First-principles data

The (010) surface of TaW2Mo (Cmm2) (11.3 Å film) was studied in PBEsol, where its surface energy equals 3.2 J/m². Within PBE+D3(BJ), AgGaSeTe(11-20) (P3m1) (5.8 Å thick layer) (remark: doubtful: it includes the strain energy of another functional's geometry) is found to have a surface energy of 0.2 J/m². TaSn3Se8 (C2/m) was studied in optB86b-vdW (remark: doubtful: it includes the strain energy of another functional's geometry), where its energy of formation equals -0.4 eV per atom. Within SevenNet-0 (machine-learned potential), ferroelectric LiNbO3 (R3c) is found to have a highest zone-centre vibration of the computed cell of 837.4 cm⁻¹. Al substituting for Sn in Cd2SnS2Se (I4mm) (1 in 5) was studied in PBEsol, where its density of states within about 0.4 eV of the Fermi level equals 0.089 states/eV per atom. A 2D slab of graphite (C) (P6_3/mmc) (1 ML) was studied in LDA, where its cleavage energy equals 0.2 J/m². Within revPBE+D3, the (100) surface of HgCd2SeTe2 (I-4m2) (4.6 Å film) is found to have an ionization potential of 5.2 eV. The neutral In_Al defect (site 1 of 2) in InAl2N3 (Cmc2_1) (relative to the pure elements, supercell of 24 atoms) was studied in r2SCAN, where its defect formation energy equals 3.5 eV. ordered In0.5Ga0.5Se0.75Te0.25 (P1) (with +1% equibiaxial strain parallel to (100) in the ordered crystal's frame) was studied in PBE+D3(BJ), where its lattice constant a equals 4.029 Å, its lattice constant b equals 6.995 Å and its lattice constant c equals 8.433 Å. 1T-LiTiS2(10-10) (P-3m1) (11.7 Å thick layer) was studied in r2SCAN, where its work function equals 4.6 eV. Within PBEsol, MoW2O9 (P-3m1) (remark: doubtful) is found to have a hole mass (harmonic mean over directions) of 1.692 m_e. Fe2PtNi(110) (Pmmm) (8.5 Å thick layer) was studied in PBEsol, where its density of states within about 0.2 eV of the Fermi level equals 0.887 states/eV per atom, its spin polarisation near the Fermi level equals -58.85 % and its largest spin moment on one atom equals 2.850 μB. The Cu_Pt defect in fcc Pt (site fraction 1/27) was studied in LDA, where its density of states within about 0.4 eV of the Fermi level equals 1.432 states/eV per atom. Experiment gives ThN (Fm-3m) a work function of 3.1 eV. rock-salt ThN(001) (5.1 Å thick layer) was studied in r2SCAN, where its work function equals 3.3 eV. Within PBEsol, LiGaS2(10-10) (P-3m1) (9.2 Å thick layer) is found to have a surface energy of 0.5 J/m². Within revPBE, Li2Sc2TeSe3 (R3m) is found to have an energy of formation of -1.3 eV per atom. 1T-TaS2 was studied in vdW-DF-cx, where its density of states within about 0.4 eV of the Fermi level equals 0.445 states/eV per atom. Within PW91, the neutral Li_In defect in Li3InGa (R3m) (cell size N_atoms = 35) is found to have a density of states within about 0.4 eV of the Fermi level of 0.223 states/eV per atom. MoP2 (Cmc2_1) was studied in PBE, where its density of states within about 0.4 eV of the Fermi level equals 0.179 states/eV per atom. Within r2SCAN, Sc substituting for Zr in HfZrO4 (Pmn21) (1 in 4) (remark: doubtful) is found to have a net spin moment of the cell of 0.430 μB and a largest spin moment on one atom of 0.048 μB. Within LDA, WMo2(001) (Cmcm) (4.4 Å thick layer) (remark: doubtful: it includes the strain energy of another functional's geometry) is found to have a surface energy of 3.4 J/m². A sheet of Bi4S3Te3 (C2/m) (1 layer) was studied in PBE+D3(BJ), where its mean distance to the nearest neighbour equals 2.870 Å, its height between the outermost atoms equals 7.347 Å, its lattice constant a equals 4.182 Å and its lattice constant b equals 7.243 Å. Cd2ZnS3 (P3m1) was studied in PBE, where its lattice constant a equals 4.063 Å and its lattice constant c equals 10.04 Å. thortveitite-type Mg2As2O7(110) (15.3 Å thick layer) was studied in r2SCAN+rVV10, where its electron affinity equals 3.9 eV. The N_O defect in MnO (R-3m) (1-in-16 doping, with +4.5% equibiaxial strain parallel to (0001)) was studied in PBE (remark: doubtful), where its net spin moment of the cell equals 0.014 μB and its largest spin moment on one atom equals 4.052 μB. The Sb_Te defect (site 2 of 3) in Hg2Zn4Se3Te3 (P3m1) (site fraction 1/9) was studied in PBE+D3 (remark: doubtful: it includes the strain energy of another functional's geometry), where its substitution energy equals 1.0 eV. In the lab, TcO2 (P21/c) shows a formation enthalpy of -457.9 kJ/mol (solution calorimetry). Within revPBE, monoclinic TcO2 is found to have an energy of formation of -1.4 eV per atom. TaSi2C3(11-20) (P3m1) (6.3 Å thick layer) was studied in PBEsol, where its electron affinity equals 4.2 eV. Experimentally, MgGeO3 (Pbca) has an optical gap of 5.68 eV (polycrystal, 295 K, diffuse reflectance). MgGeO3 (C2/m) was studied in PBE, where its theoretical band gap equals 2.8 eV. The As_Sn defect (next to 1 Si and 3 Sn) in SnSi2 (C2/m) (25% As substitution) was studied in PBE, where its density of states within about 0.4 eV of the Fermi level equals 0.259 states/eV per atom. In experiments on NaI (Fm-3m), the electron affinity is 1.5 eV. Within PBE, NaCl-type NaI(110) (11.3 Å thick layer) is found to have an electron affinity of 2.5 eV. Within LAK, SnCSi10 (C222) (remark: doubtful: it includes the strain energy of another functional's geometry) is found to have an energy of formation of 0.2 eV per atom.